Zr2HfC2N [P3m1, trigonal]; DFT-PBEsol; atomic volume: 12.3 A^3/atom
antiperovskite InTi3C [Pm-3m, cubic]; SevenNet-l3i5 (machine-learned potential); atomic volume: 15.3 A^3/atom
2H-WSe2, at 4 GPa; DFT (LDA); atomic volume: 18.6 A^3/atom [observed: WSe2 (P63/mmc) at ambient pressure: volume 20.26 Å³/atom (diffraction)]
CaMnN2 [P63/mmc], no spin; DFT-PBE; atomic volume: 10.4 A^3/atom
SnTi2WS8 [C2/m, monoclinic], +1% uniaxial strain along [001]; DFT-PBE; atomic volume: 21.5 A^3/atom
GaAlN2 [R3m], +1% biaxial strain in the (11-20) plane; DFT-PBEsol; atomic volume: 11.1 A^3/atom
WTaTe4 [P-6m2, hexagonal]; rVV10; atomic volume: 27.4 A^3/atom
Al7N2P3As2 [Cm, monoclinic], at 1.5 GPa; DFT-PBEsol; atomic volume: 17.2 A^3/atom
ilmenite-type TaLiO3 [R-3, rhombohedral]; DFT-r2SCAN; atomic volume: 11.2 A^3/atom [observed: TaLiO3 (R3c): volume 10.57 Å³/atom (293 K, diffraction)]
Cd3In2GeO8 [Cm], -1% biaxial strain in the (001) plane; SevenNet-0+D3(BJ) (machine-learned potential); atomic volume: 13.8 A^3/atom
SnAgAu2 [Amm2, orthorhombic]; MACE-MPA-0 (machine-learned potential); atomic volume: 19.6 A^3/atom
V2TiMoO8 [Cm, monoclinic]; MACE-MPA-0 (machine-learned potential); atomic volume: 12.7 A^3/atom
Sb [P63/mmc, hexagonal]; DFT-r2SCAN; atomic volume: 29.8 A^3/atom [observed: volume 25.11 Å³/atom (diffraction)]
In4SbAs2P [P-42m, tetragonal], -2% biaxial strain in the (110) plane; GFN1-xTB (tight binding); atomic volume: 27.4 A^3/atom
alpha-Ta2C; DFT-r2SCAN; atomic volume: 13.8 A^3/atom [observed: volume 13.77 Å³/atom (293 K, diffraction)]
Cu3S2Se [P-6m2], -4.5% biaxial strain in the (0001) plane; DFT-PBEsol; atomic volume: 16.2 A^3/atom